Pd3Fe [I4/mmm] by DFT (PBE) → electronic density of states near the Fermi level (within about 0.2 eV) 0.739 states/eV per atom, average Fermi velocity 2.964 10⁵ m/s, DOS spin polarization near E_F -47.17 %, maximum site-projected spin moment 3.257 μB, energy per atom referenced to the Pm-3m structure 2.21 meV atom⁻¹; vs experiment: Pd3Fe (ordered AuCu3 type, Pm-3m): ordered moment 2.73 μB (for Fe)
orthorhombic Ni2GeSi [Pmc21, #26], -1.5% biaxial strain in the (100) plane by DFT (PBE) → electronic density of states near the Fermi level (within about 0.2 eV) 0.281 states/eV per atom, strain-induced change in total energy 2.810 meV atom⁻¹, average in-plane stress (tensile positive) -2.579 GPa
orthorhombic indium(III) antimonide (InSb) [Pmmn, #59] by DFT-LDA → electronic density of states near the Fermi level (within about 0.2 eV) 0.615 states/eV per atom, average Fermi velocity 8.064 10⁵ m/s
zirconium ditelluride (ZrTe2), 2D slab by DFT (PBE) → electronic density of states near the Fermi level (within about 0.2 eV) 0.293 states/eV per atom
rhombohedral Hg2PF [R3m, #160], at 3 GPa by optB88-vdW → electronic density of states near the Fermi level (within about 0.2 eV) 0.173 states/eV per atom
trigonal In2PBi [P3m1, #156] by DFT (PBE) → electronic density of states near the Fermi level (within about 0.2 eV) 0.140 states/eV per atom, average Fermi velocity 3.305 10⁵ m/s
Heusler Ni2MnIn, -2.4% biaxial strain in the (001) plane by PW91 → electronic density of states near the Fermi level (within about 0.2 eV) 0.697 states/eV per atom, average Fermi velocity 4.436 10⁵ m/s, DOS spin polarization near E_F -37.74 %, maximum site-projected spin moment 3.583 μB; vs experiment: unstrained Ni2MnIn (Fm-3m): ordered moment 3.7 μB (for Mn, 15 K, XMCD)
NbMo [Cmmm] by BLYP → electronic density of states near the Fermi level (within about 0.2 eV) 0.670 states/eV per atom, average Fermi velocity 7.333 10⁵ m/s
rhombohedral Zr6CN3 [R3, #146] by PW91 → electronic density of states near the Fermi level (within about 0.2 eV) 0.625 states/eV per atom
Pd [Fm-3m] by PW91 → electronic density of states near the Fermi level (within about 0.2 eV) 2.099 states/eV per atom, average Fermi velocity 2.938 10⁵ m/s
trigonal SnSeTe [P3m1, #156] by PBE+D3(BJ) → electronic density of states near the Fermi level (within about 0.2 eV) 0.514 states/eV per atom, average Fermi velocity 7.177 10⁵ m/s, VRH shear modulus G 7.76 GPa, VRH-averaged elastic modulus E 22.26 GPa, elastic tensor component C11 80.07 GPa, elastic tensor component C12 39.74 GPa
cubic LiPt2 [Fd-3m, #227] by DFT (PBE) → electronic density of states near the Fermi level (within about 0.2 eV) 0.387 states/eV per atom